Calculated properties

Crystal	Symmetry	System	Method	Remark	Result	observed
Ti2PtAu	P4/mmm	-	WC	doubtful	average vF 3.272 10⁵ m/s	-
Cd3SeTe2	Imm2	-	MACE-MPA-0 (machine-learned potential)	-	formation energy from the elements -0.53 eV per atom	-
NiH	-	(001)-oriented slab, about 7 Å thick, with V for the outermost Ni	PBE	-	distance between the outermost atomic planes 7.210 angstrom; distance from a substituted site to the nearest host atom in the film 1.987 angstrom	-
In3AlGa2P3As3 (0 1 0) surface	Cm	18.3 Å film	PBEsol+D3	-	ionization energy 4.80 eV	-
NiP (0 0 1) surface	Pbca	8.9 Å film	PBEsol	-	mean distance to the closest neighbouring atom 2.193 angstrom; film thickness (nucleus to nucleus) 7.596 angstrom; smallest interatomic separation 2.162 angstrom	-
GaBAs2	Pmn21	-	PBEsol+D3(BJ)	-	V/N 17.2 Å3/atom	-
LuScSi2O7	C2	calcium substituting for scandium, 1 in 4	r²SCAN	-	total spin moment ms of the cell 1 μ_B; max. atomic spin moment ms 0.130 μ_B	-
WGeSi (1 1 0) surface	I4mm	9.2 Å film	PBEsol	-	mean distance to the closest neighbouring atom 2.547 angstrom; film thickness (nucleus to nucleus) 7.270 angstrom; smallest interatomic separation 2.493 angstrom	-
Au2P3	C2/m	-	PBEsol	-	unit-cell edge length a 5.827 angstrom; length of lattice vector b 14.47 angstrom; cell parameter along the c axis 4.664 angstrom	a = 5.863, b = 14.439, c = 4.674 Å (X-ray diffraction, on the paper's own axes)
SrMgSe2	P4/mmm	-	PBEsol	-	V/N 25.7 Å3/atom	-
Ga2AlAs2Sb	P3m1	(11-20) surface, 8.2 Å film	HSE06	-	ionization energy 5.32 eV	-
SrIn2P2 (11-20) surface	P6_3/mmc	8.2 Å film	PBEsol	-	mean distance to the closest neighbouring atom 2.596 angstrom; film thickness (nucleus to nucleus) 6.259 angstrom; smallest interatomic separation 2.456 angstrom	-